{"formula": "paraelectric SbSI", "sg": "Pnma", "xc": "r²SCAN+D3(BJ)", "length of lattice vector a [Å]": 8.643, "unit-cell edge length b [Å]": 4.080, "c lattice constant [Å]": 10.25, "crystal density [g/cm^3]": 5.159, "mean distance to the closest neighbouring atom [Å]": 2.687, "measured": "a = 8.52, b = 4.1, c = 10.13 Å (diffraction, on the paper's own axes), density 5.33 g/cm³ (308 K, X-ray)"}
{"formula": "AlLiO2", "sg": "R-3m, #166", "xc": "rigid-ion Morse (force field)", "remark": "doubtful: the cell is unstable against strain in DFT", "C11 [GPa]": 284.5, "C12 [GPa]": 104.9, "C13 [GPa]": 34.18, "C33 [GPa]": 567.5, "C44 [GPa]": -26.65}
{"formula": "NbHfO4", "sg": "I-4m2, #119", "xc": "MACE-MPA-0 (machine-learned potential)", "C44 [GPa]": 30.55, "Poisson's ratio from the Hill-averaged bulk and shear moduli": 0.365, "polycrystalline longitudinal sound velocity [km/s]": 5.358, "transverse elastic wave velocity in the polycrystal [km/s]": 2.474, "Debye temperature from elastic constants [K]": 346.1}
{"formula": "AgZrS2", "sg": "R3m", "xc": "DFT-PBE", "formation enthalpy [eV per atom]": -1.0}
{"formula": "ScIn2AlN4", "sg": "P-42m", "xc": "DFT-PBE", "lowest ω_opt(Γ) (< 0 if imaginary) [cm⁻¹]": 117.1, "mean electronic dielectric constant ε∞": 6.707, "long-wavelength refractive index n∞ averaged over polarisation directions": 2.590}
{"formula": "Mn3InN", "sg": "Pm-3m", "xc": "DFT-HSE06", "magnetization M [μB per atom]": 1.9, "measured": "saturation moment per atom 0.618 μB (perovskite, ferromagnetic, per Mn atom)"}
{"formula": "ordered W0.5Mo0.5SSe", "sg": "Pm, #6", "case": "(001)-plane biaxial strain: +1%", "xc": "PBE+D3(BJ)", "longest S–neighbour distance in the first coordination sphere [Å]": 2.415, "strain component in the direction normal to (001) [%]": -0.358}
{"formula": "CrSi2", "sg": "P6422, #181", "case": "+2.4% axial strain along [0001] at fixed cross-section", "xc": "HSEsol", "computed lowest direct bandgap [eV]": 1.611, "measured": "unstrained CrSi2 (P6222): smallest direct gap 0.67 eV (optical absorption)"}
{"formula": "CaMg2PBi", "sg": "P3m1, #156", "case": "(11-20)-plane biaxial strain: +1.2%", "xc": "WC", "harmonic mean of the directional hole effective masses [m_e]": 0.192}
{"formula": "B19′ TiNi", "case": "(010)-plane biaxial strain: -4.5%", "xc": "PET-MAD-S 1.6 (machine-learned potential)", "remark": "without LO-TO splitting", "highest-frequency Γ mode without LO–TO splitting [cm⁻¹]": 274}
{"formula": "ordered W0.625Mo0.375", "sg": "P2, #3", "case": "+1.12% shear, axes [001] and [010]", "xc": "DFT-r2SCAN", "near-Fermi-level density of states (DOS, window half-width ≈ 0.2 eV) [states/eV per atom]": 0.448, "E_strain [meV atom⁻¹]": 0.885, "shear stress τ [GPa]": 1.599}
{"formula": "BiCl3", "case": "ultrathin sheet", "xc": "rSCAN", "E_vac − E_VBM [eV]": 8.1}
{"formula": "Pt3Ni3Sb2", "sg": "P-4m2", "xc": "PET-OMat-S (machine-learned potential)", "atomic volume [Å³ per atom]": 15}
{"formula": "Ti3SrBa2O9", "sg": "Cm, #8", "case": "(001)-plane biaxial strain: -1%", "xc": "PBE+U", "remark": "doubtful", "atomic volume [Å³ per atom]": 13}
{"formula": "CrCoSbO6", "sg": "P42nm, #102", "xc": "DFT-r2SCAN", "highest spin moment of any atom [Bohr magnetons]": 3.030}
{"formula": "RuTaN2", "sg": "P-6, #174", "case": "under an applied pressure of 6 GPa", "xc": "DFT-PBE", "near-Fermi-level density of states (DOS, window half-width ≈ 0.4 eV) [states/eV per atom]": 0.633}
{"formula": "Nb2Ta2HfC5", "sg": "R-3m, #166", "case": "(0001)-plane biaxial strain: -4.5%", "xc": "DFT-PBE", "atomic volume [Å³ per atom]": 11}
{"formula": "SnSi3Ge4", "sg": "P-43m", "case": "+2% biaxial strain in the (001) plane", "xc": "GFN1-xTB (tight binding)", "lowest ω_opt(Γ) (< 0 if imaginary) [cm⁻¹]": 55.15}
{"formula": "ZrTe2", "sg": "P-3m1, #164", "xc": "PBE+D3(BJ)", "near-Fermi-level density of states (DOS, window half-width ≈ 0.2 eV) [states/eV per atom]": 0.337, "avg. Fermi velocity vF [10⁵ m/s]": 5.332, "ħω_p (directional average) [eV]": 3.159, "basal-plane Drude plasma energy ħω_p [eV]": 3.552, "Drude plasma energy ħω_p along the c axis [eV]": 2.167, "directionally averaged resistivity–mean free path product [10⁻¹⁶ Ω m²]": 28.15}
{"formula": "Zn3S2Te", "sg": "P3m1, #156", "xc": "Stillinger-Weber (force field)", "bulk modulus B [GPa]": 106}
{"formula": "SnGe", "sg": "P63/mmc", "xc": "WC", "near-Fermi-level density of states (DOS, window half-width ≈ 0.2 eV) [states/eV per atom]": 0.543, "avg. Fermi velocity vF [10⁵ m/s]": 9.628}
{"formula": "VPbO3", "sg": "P4mm, #99", "xc": "DFT-r2SCAN", "atomic volume [Å³ per atom]": 14, "measured": "volume 13.49 Å³/atom (293 K, diffraction)"}
{"formula": "Ti6CN5", "sg": "C2/m, #12", "case": "biaxially strained by +3% in the (001) plane, cell otherwise fixed", "xc": "DFT-PBE", "mean distance to the closest neighbouring atom [Å]": 2.139, "d_min(N–first shell) [Å]": 2.139, "longest N–neighbour distance in the first coordination sphere [Å]": 2.226}
{"formula": "SnPbO3", "sg": "Amm2, #38", "xc": "MACE-MPA-0 (machine-learned potential)", "remark": "without LO-TO splitting", "highest-frequency Γ mode without LO–TO splitting [cm⁻¹]": 590}
{"formula": "NaZn2Ga2", "sg": "I4/mmm", "xc": "PET-OMat-S (machine-learned potential)", "atomic volume [Å³ per atom]": 20}
{"formula": "TaAlO4", "sg": "P1, #1", "case": "Cm chemical order, 62% hetero-pairs", "xc": "DFT (LDA)", "remark": "doubtful: it includes the strain energy of another functional's geometry", "energy relative to the Cmc21 ordering [meV atom⁻¹]": -60.52}
{"formula": "InGa2AsSb2", "sg": "I-4m2, #119", "xc": "PET-MAD-S 1.6 (machine-learned potential)", "remark": "without LO-TO splitting", "highest-frequency Γ mode without LO–TO splitting [cm⁻¹]": 185}
{"formula": "InAgRbCsCl6", "sg": "F-43m, #216", "xc": "DFT-PBEsol", "electron effective mass m* [m_e]": 0.26}
{"formula": "rock-salt HfC", "sg": "Fm-3m", "case": "+3% biaxial strain in the (110) plane", "xc": "DFT-PBE", "remark": "without LO-TO splitting", "highest-frequency Γ mode without LO–TO splitting [cm⁻¹]": 426}
{"formula": "In2GaAlAs4", "sg": "P-4m2", "xc": "DFT-r2SCAN", "arithmetic mean of the Voigt and Reuss shear moduli [GPa]": 36.55, "VRH-averaged elastic modulus E [GPa]": 92.60, "C11 [GPa]": 121.2, "C12 [GPa]": 26.76, "C13 [GPa]": 49.97}
{"formula": "ordered Zn0.5Cd0.5", "sg": "Pm-3m, #221", "case": "under an applied pressure of 1 GPa", "xc": "DFT-r2SCAN", "near-Fermi-level density of states (DOS, window half-width ≈ 0.2 eV) [states/eV per atom]": 0.346, "avg. Fermi velocity vF [10⁵ m/s]": 14.41, "C11 [GPa]": 42.82, "C12 [GPa]": 82.28, "C44 [GPa]": -5.04}
{"formula": "HfPbO2S", "sg": "P4/mmm, #123", "case": "under an applied pressure of 12 GPa", "xc": "DFT-PBE", "length of lattice vector a [Å]": 4.041, "c lattice constant [Å]": 4.965, "crystal density [g/cm^3]": 9.210, "mean distance to the closest neighbouring atom [Å]": 2.280, "d_min(Hf–first shell) [Å]": 2.021, "longest Hf–neighbour distance in the first coordination sphere [Å]": 2.021}